Calculated properties

Cu3Fe2Ni5 (P4/mmm); WC; density of states within about 0.2 eV of the Fermi energy 1.015 states/eV per atom; DOS spin polarization near E_F -57.68 %; max. atomic spin moment m_s 2.874 Bohr magnetons
HfSnO₄ (Cmmm, no. 65), +2% biaxial strain in the (001) plane; DFT (PBE); computed lowest direct bandgap 1.986 eV
LuNaSSe (I4₁md, no. 109), +1.5% uniaxial strain along [110]; r²SCAN+D3(BJ)-ATM; conduction-band effective mass 0.37 m_0
Sc7YN8 (C2/m); PET-OMat-S (machine-learned potential); formation enthalpy -1.92 eV/atom
Nb₃AsP₂ (Imm2, no. 44), +2% uniaxial strain along [100]; PET-OMat-S (machine-learned potential); V/N 16.8 A^3/atom
AsAl₂BN₄ (Cm, no. 8); PBE+D3(BJ); conduction-band effective mass 1.08 m_0
BaHfSn₂O₇ (Imma, no. 74); DFT (PBEsol); conduction-band effective mass 0.31 m_0
TiReFeRh (P4mm); DFT-LDA (remark: doubtful); DOS spin polarization near E_F -3.57 %
SnMgO₂, 2D slab; DFT (PBE); conduction band minimum below the vacuum level 2.80 eV
WB4 (Immm), +0.75% biaxial strain in the (001) plane; DFT (PBEsol); unit-cell edge length a 2.980 Å; length of lattice vector b 4.989 Å; lattice parameter c 5.763 Å; density ρ 8.803 g cm⁻³; mean nearest-neighbor separation 1.871 Å; minimum first-shell coordination distance d_min of B 1.787 Å [measured: unstrained WB4 (P63/mmc): density 10.158 g/cm³]
Ba₂YFe₃O₈ (P4/mmm, no. 123); r2SCAN meta-GGA; max. atomic spin moment m_s 3.930 Bohr magnetons [measured: ordered moment 3.49 μB (for Fe, 295 K, neutron powder diffraction)]
SrCd3O4 (Pm-3m); DFT (PBEsol) (remark: doubtful); density of states within about 0.2 eV of the Fermi energy 0.032 states/eV per atom
TiGe2TaO6 (Fm-3m); r2SCAN meta-GGA; computed bandgap 0.00 eV
AlPb₂TaO₆ (Pmm2, no. 25); MACE-MPA-0 (machine-learned potential) (remark: without LO-TO splitting); highest Γ-point phonon frequency 672 1/cm
LaAg₂ (P6/mmm, no. 191); rev-vdW-DF2 (remark: without LO-TO splitting); highest Γ-point phonon frequency 145 1/cm
Zn4SSe2Te (Pm); PET-OMat-S+D3(BJ) (machine-learned potential) (remark: without LO-TO splitting); highest Γ-point phonon frequency 301 1/cm
rock-salt VN (Fm-3m); r2SCAN meta-GGA (remark: without LO-TO splitting); highest Γ-point phonon frequency 380 1/cm
Nb3CN2 (C2/m); PET-MAD-S 1.6 (machine-learned potential) (remark: without LO-TO splitting); highest Γ-point phonon frequency 615 1/cm
Ta₂W₂CN (P2/m, no. 10); MACE-MPA-0 (machine-learned potential); V/N 12.9 A^3/atom
AlNbO4 (P-4m2), at 6 GPa; mBJ; computed lowest direct bandgap 2.984 eV
beta-gallium(II) sulfide, +1.5% uniaxial strain along [1-100]; PBE+D3(BJ); V/N 21.7 A^3/atom [measured: unstrained GaS (P63/mmc): volume 21.57 Å³/atom (diffraction)]
cubic lanthanum aluminate; GW (G0W0@PBE); computed lowest direct bandgap 4.971 eV [measured: LaAlO3 (R-3c): band gap 5.6 eV (single crystal, optical measurement)]
BeSiCO (Amm2); HSE06@PBE; computed bandgap 1.78 eV
Ti₂SiGe (Pmmm, no. 47), -1% uniaxial strain along [001]; DFT-LDA; density of states within about 0.2 eV of the Fermi energy 0.569 states/eV per atom; energy relative to the unstrained structure 0.535 meV atom⁻¹; uniaxial stress (tension positive) -0.862 GPa
Ga7As6Sb (I-4m2); DFT (PBEsol); V/N 23.5 A^3/atom
cubic perovskite cadmium titanate; MACE-MPA-0 (machine-learned potential); formation enthalpy -2.23 eV/atom [measured: CdTiO3 (phase not stated): formation enthalpy -1231 kJ/mol (298 K)]
Pt10In2CS (Pmmm); optB88-vdW (remark: doubtful: it includes the strain energy of another functional's geometry); formation enthalpy 0.04 eV/atom
Sb2WO6 (Aea2), +1.5% biaxial strain in the (010) plane; MACE-MPA-0 (machine-learned potential) (remark: doubtful: it relaxed to a cell whose proportions differ from the given one's by over 8%); V/N 15.1 A^3/atom [measured: unstrained Sb2WO6 (P-1): volume 14.04 Å³/atom (295 K, diffraction)]
Hf₂ZrV (Imm2, no. 44); PET-OMat-S (machine-learned potential) (remark: without LO-TO splitting); highest Γ-point phonon frequency 198 1/cm
GaAl3O6 (R3), +1.5% shear strain between [11-20] and [1-100]; DFT (PBEsol); mean nearest-neighbor separation 1.869 Å; minimum first-shell coordination distance d_min of Ga 1.903 Å; longest Ga–X distance (X = first-shell neighbor) 2.109 Å
Cd₃Mn₂Te₅ (R3̄m, no. 166); DFT (PBEsol) (remark: not the ground state); unit-cell edge length a 4.140 Å; lattice parameter c 51.03 Å; density ρ 7.139 g cm⁻³; mean nearest-neighbor separation 2.880 Å; minimum first-shell coordination distance d_min of Cd 2.923 Å; longest Cd–X distance (X = first-shell neighbor) 3.087 Å
Ba2Ta2O7 (Imma), +1.5% biaxial strain in the (010) plane; r2SCAN meta-GGA; unit-cell edge length a 7.767 Å; length of lattice vector b 10.56 Å; lattice parameter c 8.102 Å; density ρ 7.481 g cm⁻³; mean nearest-neighbor separation 2.093 Å; minimum first-shell coordination distance d_min of Ta 1.944 Å